Calculated properties

According to r²SCAN+D3(BJ), the point defect Ge<sub>Ga</sub>[0] (4-fold site) in Sr<sub>2</sub>Zn<sub>4</sub>Ga<sub>3</sub>Ge (space group C222) (30 atoms per supercell, pure elements as reference) has a ΔE<sub>f</sub> of 0.08 eV. At the vdW-DF2 level, the point defect Fe<sub>Ni</sub> (next to 3 Al, 1 Cu, 4 Hf and 3 Ni) in Hf<sub>2</sub>Ni<sub>3</sub>CuAl<sub>2</sub> (space group P3m1) (x_Fe = 8.33%) shows an electronic density of states near the Fermi level (within about 0.4 eV) of 0.622 states/eV per atom. At the rMS-RPBEl level, the point defect Ta<sub>Hf</sub> (next to 3 Se and 3 Te) in Hf<sub>3</sub>TiSe<sub>4</sub>Te<sub>4</sub> (space group P3m1) (site fraction 1/9) (remark: doubtful: it includes the strain energy of another functional's geometry) shows a substitution energy of 1.95 eV. At the BEEF-vdW level, Sn substituting for Hf (10-fold site) in Hf3Te2 (space group I4/mmm) (1 in 15) shows a substitution energy of 1.05 eV. At the DFT (PBEsol) level, the point defect Cr<sub>Cu</sub> in TiCu<sub>2</sub>Al (space group Fm-3m) (site fraction 1/16) shows a substitution energy of 0.65 eV. According to r2SCAN meta-GGA, the point defect F<sub>O</sub> (4-fold site) in BaPr<sub>2</sub>CuO<sub>5</sub> (space group P4/mbm) (site fraction 1/20) (remark: doubtful: it includes the strain energy of another functional's geometry) has a substitution energy of -1.34 eV. At the HSE06 hybrid DFT level, Ba<sub>4</sub>N<sub>2</sub>FBr (space group R-3m) shows a calculated largest energy gap near the Fermi level of 1.953 eV and a calculated ε(lowest unoccupied) − ε(highest occupied) of 1.953 eV. According to PET-MAD-S 1.6 (machine-learned potential), the point defect V<sub>Te</sub>[0] (site 4 of 9) in InSb<sub>5</sub>Te<sub>9</sub> (space group P3m1) (45 atoms per supercell, pure elements as reference) (remark: doubtful: it includes the strain energy of another functional's geometry) has a ΔE<sub>f</sub> of 1.48 eV. According to HISS, the point defect Tl<sub>In</sub> in chalcopyrite copper indium sulfide (space group I-42d) (x_Tl = 25%) has a calculated largest energy gap near the Fermi level of 1.509 eV and a calculated ε(lowest unoccupied) − ε(highest occupied) of 1.509 eV. Measurements on undoped CuInS2 (chalcopyrite, I-42d) find a band gap of 1.53 eV (single crystal, 300 K, spectroscopic ellipsometry). At the PET-OMat-S (machine-learned potential) level, the (10-10) surface of LaAgAl4Ge2 (space group R-3m) (4.9 Å film) shows a surface energy of 0.89 J/m^2. According to DFT (PBEsol), Ba2CaTcO6 (space group I4/m) has an atomic volume of 14.2 Å³ per atom. According to DFT (PBEsol), the (11-20) face of Ti<sub>2</sub>AgAl<sub>3</sub> (space group P3m1) (5.8 Å thin film) has a surface energy of 1.44 J/m^2. At the DFT (PBEsol) level, InAuZrTe<sub>3</sub> (space group P2<sub>1</sub>/m) shows a shortest interatomic distance of 2.725 Å. At the DFT (PBEsol) level, the (11-20) face of NiCu<sub>3</sub>Al (space group R3m) (9.1 Å thin film) shows an E<sub>vac</sub> − E<sub>F</sub> of 4.44 eV. At the DFT (PBEsol) level, the point defect V<sub>Cd</sub>[0] (site 2 of 3) in MgCd<sub>6</sub>ZnSe<sub>8</sub> (space group P-42m) (periodic cell with 32 atoms) (remark: doubtful: the moment doesn't fit the electron count, so bands are partly filled on this k-mesh) shows a total spin magnetic moment of the cell of 0.557 μ_B and a largest on-site spin moment of 0.064 μ_B. According to evGW0@r²SCAN, Bi<sub>3</sub>AsSe<sub>3</sub>O<sub>4</sub> (space group Amm2) has a calculated band gap of 1.21 eV. According to r2SCAN meta-GGA, InGa5Sb3Bi2As (space group Pmm2) has an E<sub>f</sub> of -0.17 eV atom⁻¹. At the r2SCAN meta-GGA level, the (10-10) face of Ca<sub>3</sub>NiIn<sub>3</sub>Ge<sub>2</sub> (space group P-62m) (18.9 Å thin film) shows a surface energy of 0.98 J/m^2. At the HSE06 hybrid DFT level, the (010) face of LaTaN<sub>2</sub>O (space group P2<sub>1</sub>/m) (7.8 Å thin film) shows a VBM depth below vacuum of 4.82 eV. According to HSE06 hybrid DFT, the (110) surface of ZrTiCoPd (space group P4mm) (4.2 Å film) has an electronic density of states near the Fermi level (within about 0.2 eV) of 0.808 states/eV per atom. According to DFT (PBEsol), the (100) face of Pd<sub>6</sub>CuAs (space group I4/mmm) (8.1 Å thin film) has an E<sub>vac</sub> − E<sub>F</sub> of 5.03 eV. At the DFT-LDA level, SrSnZnSb<sub>2</sub> (space group Cmc2<sub>1</sub>) shows an atomic volume of 27.6 Å³ per atom. At the BEEF-vdW level, Sc<sub>3</sub>RuRh<sub>2</sub>Ga<sub>3</sub> (space group P-62m) shows an electronic density of states near the Fermi level (within about 0.2 eV) of 0.767 states/eV per atom. According to HSE06 hybrid DFT, the point defect V<sub>C</sub>[0] (site 2 of 5) in NbW<sub>3</sub>MoC<sub>5</sub> (space group P3m1) (40 atoms per supercell, pure elements as reference) (remark: doubtful: it includes the strain energy of another functional's geometry) has a ΔE<sub>f</sub> of 2.47 eV.